Calculated properties

Experimentally, unstrained KCoO2 (P4/nmm) has a volume of 14.36 Å³/atom (diffraction). When KCoO2 in Cmme, orthorhombic ((110) biaxial strain, ε = -2%) is calculated with DFT-PBEsol, the average volume per atom is 13.5 Å3/atom.

Experiment gives Si3N4 (P63/m) at ambient pressure a volume of 10.39 Å³/atom (150 K, diffraction). When β-Si3N4 (at 4 GPa, starting from the P63/m structure) is calculated with DFT-PBEsol, the average volume per atom is 10.3 Å3/atom.

When CsAuCuCl3 in Ama2, orthorhombic is calculated with PBE+D4, the average volume per atom is 28.5 Å3/atom.

When SnSiSe2F2 in Pmn21 is calculated with rev-vdW-DF2, the average volume per atom is 22.6 Å3/atom.

When HfTiO4 in Pc is calculated with DFT-PBEsol, the average volume per atom is 10.5 Å3/atom.

When ordered Ge0.25Si0.75 in C2/m, monoclinic is calculated with DFT (r2SCAN), the average volume per atom is 20.7 Å3/atom.

We ran DFT-PBE on InLiO in C2/m, monoclinic (P = 4 GPa) and found that its average volume per atom is 15.8 Å3/atom.

We ran MEAM (force field) on MnCoNi2 in Pmmm, orthorhombic (-3% [100] uniaxial strain) and found that its average volume per atom is 11.2 Å3/atom.